Within PET-OMat-S (machine-learned potential), Ru₅CoNi in R3m, no. 160 is found to have a bulk modulus of 252 GPa.
Within PBEsol+SOC, U₂N₂S in P-3m1, no. 164 is found to have a magnetic moment of 0.36 μB per atom.
Within DFT-r2SCAN, Cs₂ReF₆ in P-3m1, no. 164 (ε_biax = +1.5% in the (0001) plane) is found to have a magnetic moment of 0.33 μB per atom.
Within SCAN, FeCo₃N in Pm-3m, no. 221 (uniaxial strain ε = -1.2% along [110]) is found to have a magnetic moment of 1.58 μB per atom.
Within CAM-B3LYP, Zn4SSe3 in Pm is found to have a computed band gap of 5.12 eV.
Ta2Cr in I4/mmm (+0.5% uniaxial strain along [110]) was studied in MACE-MPA-0 (machine-learned potential), where its energy relative to the unstrained cell equals 0.248 meV/atom and its uniaxial stress, positive in tension equals 0.994 GPa.
Cs₂CeCl₆ in Fm-3m, no. 225 was studied in DFT-r2SCAN, where its lowest optical phonon at the zone centre (negative if imaginary) equals 34.03 cm⁻¹.
Within DFT-PBEsol, Ag₂LiSbSe₄ in I-42m, no. 121 is found to have a bulk modulus of 39 GPa.
TiWCo₅Pt in Pmm2, no. 25 was studied in DFT-PBEsol, where its volume equals 11.7 Å³ per atom.
VCo₄Ga₃ in Cmmm, no. 65 (Cmmm-type order, 42% pairs of dissimilar atoms) was studied in DFT-PBEsol, where its density of states within about 0.4 eV of the Fermi level equals 0.693 states/eV per atom, its spin polarisation near the Fermi level equals 25.22 %, its largest spin moment on one atom equals 0.614 μB and its energy relative to the I4/mmm order equals 12.62 meV/atom.
Within DFT-r2SCAN, AgCdGaTe₂Se in Cc, no. 9 ((100) biaxial strain, ε∥ = +3%, ε⊥ = 0) is found to have a mean in-plane stress, positive in tension of 2.880 GPa.
Mg₂ScWO₆ in R3, no. 146 (R3-type order, 75% pairs of dissimilar atoms) was studied in DFT-PBEsol, where its density of states within about 0.4 eV of the Fermi level equals 0.539 states/eV per atom and its energy relative to the R3 order with 100% unlike pairs equals 4.970 meV/atom.
Ni₂Al₃ in I4/mmm, no. 139 (uniaxial strain ε = -2.4% along [100]) was studied in N12, where its volume equals 12.1 Å³ per atom.
ordered CuSn₀.₅Si₀.₅P₂ in Fmm2, no. 42 was studied in DFT-r2SCAN, where its density of states within about 0.4 eV of the Fermi level equals 0.379 states/eV per atom and its energy relative to the I-4 order equals -8.732 meV/atom.
Within DFT-HSE06, Mg₂Y₂O₅ in P6₃/mmc, no. 194 is found to have a computed band gap of 4.46 eV.
Ir₃Si in Fm-3m, no. 225 was studied in MACE-MPA-0 (machine-learned potential), where its volume equals 14.4 Å³ per atom.
Within BEEF-vdW, AgIn₂Sb in P4/mmm, no. 123 is found to have a density of states within about 0.2 eV of the Fermi level of 0.445 states/eV per atom and a mean Fermi velocity of 9.432 10⁵ m/s.
Within DFT-r2SCAN, Cu₅AuSn₂ in Amm2, no. 38 (ε_biax = -1.5% in the (001) plane) is found to have a longest distance from Sn to its first shell of neighbours of 3.050 Å and a strain normal to the (001) plane of 2.278 %.
Ni3HgAlGa in Pmmm was studied in DFT-PBEsol, where its density of states within about 0.4 eV of the Fermi level equals 0.476 states/eV per atom.
Within PET-MAD-S 1.6+D3(BJ) (machine-learned potential), C₂₆H₂₆Br₂N₂S₃ in P-1, no. 2 is found to have a formation energy of -0.04 eV per atom.
Ag₄Sn₃Se₈ in R-3m, no. 166 ((11-20) biaxial strain, ε∥ = -2.4%, ε⊥ = 0) was studied in DFT (LDA), where its density of states within about 0.4 eV of the Fermi level equals 0.303 states/eV per atom.
Within r²SCAN-L, Cs4HClBr2 in P2/m is found to have a volume of 42.7 Å³ per atom.
Zn3N2 in I4/mmm was studied in DFT-PBEsol, where its volume equals 11.5 Å³ per atom.
Within r²SCAN+D3(BJ), C₅H₅N₃O in P-1, no. 2 (P = 6 GPa) is found to have a lattice constant a of 4.751 Å, a lattice constant b of 5.401 Å, a lattice constant c of 9.060 Å, a density of 1.928 g/cm³, a mean distance to the nearest neighbour of 1.143 Å and a shortest distance from N to its first shell of neighbours of 1.010 Å. When C5H5N3O (P-1) is measured, a = 5.216, b = 5.723, c = 9.926 Å (295 K, high-resolution powder X-ray diffraction, on the paper's own axes).